Calculated properties

Task: estimate the r2SCAN+rVV10 result for F2K2O2Sn (I4/mmm).
Answer: formation enthalpy -2.46 eV per atom

Q: What does r2SCAN+rVV10 give for Cr2Mn3S6 (P-3m1) (remark: the magnetic order is undecided)?
A: The net magnetization is 1.00 Bohr magnetons per atom.

Task: estimate the PBE result for Cd2La (P6/mmm).
Answer: formation enthalpy -0.38 eV per atom

Q: What does r2SCAN give for Cu3Be2F13 (R-3)?
A: The D_calc is 3.57 g/cm3, the decomposition energy (negative if stable) is 18 meV/atom and the cohesive energy is 3.96 eV per atom.

Q: What does r2SCAN give for BeTe (P-3m1)?
A: The net magnetization is 0.00 Bohr magnetons per atom.

Task: estimate the PBE result for K2O4W (C2/m).
Answer: mean atomic volume 19.3 Å³ per atom
When it is measured, the volume is 18.36 Å³/atom (diffraction).

Task: estimate the r2SCAN result for CaGdN5Zr3 (R3m).
Answer: D_calc 6.87 g/cm3, decomposition energy (negative if stable) -4 meV/atom, cohesive energy 6.57 eV per atom and total DOS at the Fermi energy 0.21 per eV per atom

Q: What does the RPA on formation and cohesion (on PBEsol's orbitals) give for Li2MgO4Zr (P2/c) (remark: from hcp Zr)?
A: The energy of formation from the elements within the RPA is -2.94 eV per atom.

Task: estimate the LDA result for RhNb3S6 (P6322).
Answer: mean atomic volume 16.4 Å³ per atom

Q: What does r2SCAN give for AlFe4Mn2S8 (C2)?
A: The formation enthalpy is -0.76 eV per atom.

Task: estimate the DD-r2SCANH with spin-orbit coupling result for AlF4Rb (P4/mbm).
Answer: calculated bandgap energy 13.55 eV

Task: estimate the HSEsol result for SrMgZnN2 (P-3m1).
Answer: formation enthalpy -0.62 eV per atom

Task: estimate the r2SCAN result for CaGeSi (P3m1).
Answer: net magnetization 0.00 Bohr magnetons per atom

Task: estimate the r2SCAN+rVV10 result for LiTaTe4Tl2 (I-42m).
Answer: net magnetization 0.00 Bohr magnetons per atom

Q: What does r2SCAN+U give for MnO4Re (P-1)?
A: The mean atomic volume is 11.3 Å³ per atom.

Task: estimate the r2SCAN result for MgMnN2 (I-42d).
Answer: net magnetization 0.00 Bohr magnetons per atom